DFT results

At the DFT-r2SCAN level, alpha-zinc diphosphide (space group P4₃2₁2) shows a volume of 19.7 Å³ per atom. In the lab, it shows a volume of 19.82 Å³/atom (diffraction).

According to SG4, Mg₂SiGeBi₄ (space group I4̄) has a volume of 33.2 Å³ per atom.

At the SCAN+rVV10 level, PbCdSSe (space group P63mc) (at 1 GPa) shows a volume of 27.6 Å³ per atom.

At the SOGGA level, Nb₄Rh₄SbP₃ (space group P4̄3m) shows a volume of 16.9 Å³ per atom.